Calculated properties

According to r2SCAN meta-GGA, ThAu2Al2 in P4/nmm ((110) in-plane biaxial strain of +0.75%) (remark: without LO-TO splitting) has an ω_max(Γ) of 331 cm⁻¹.

At the GGA-PBEsol level, Ba2ZnSb2 in Ibam (+1% biaxial strain in the (001) plane, other dimensions held) shows a total energy per atom referenced to zero strain of 1.794 meV/atom and a mean in-plane stress σ_∥ (positive = tensile) of 0.847 GPa.

At the DFT-LDA level, a sheet of MoSe2 (molybdenum diselenide) shows an ionization energy of 5.57 eV.

At the GGA-PBEsol level, FeB-type titanium monoboride ((001) in-plane biaxial strain of +1.6%) shows a largest Ti–ligand distance in the first coordination shell of 2.515 Å and an ε_zz (z normal to the (001) plane) of -0.610 %.

At the GGA-PBE level, CoAl (cobalt aluminide) in Pmm2 (uniaxially strained by -2.25% along [001]) shows a magnetization M of 0.34 μ_B/atom.

According to GGA-PBE, LaNiSi in I41md has a cell parameter a of 4.189 Å, a lattice constant c of 14.02 Å, a mass per unit volume of 6.091 g cm⁻³ and a mean nearest-neighbor separation of 2.607 Å. In experiments on it, a = 4.18, c = 14.078 Å (powder XRD).

At the MACE-MPA-0 (machine-learned potential) level, GaAlAsSb in R3m shows an elastic stiffness constant C44 of 24.04 GPa, a Poisson's ratio from the Hill-averaged bulk and shear moduli of 0.288, a H_V (empirical estimate) of 4.222 GPa, a longitudinal wave speed c_L in a polycrystal of 4.507 km s⁻¹, a transverse wave speed c_T in a polycrystalline solid of 2.461 km s⁻¹ and a θ_D from elastic constants of 274.5 K.

According to HSE06 hybrid DFT, 1T-platinum disulfide (in the PtSe2 lattice) has a calculated energy gap of 0.66 eV. In the lab, unstrained PtS2 (P-3m1) shows a band gap of 0.95 eV.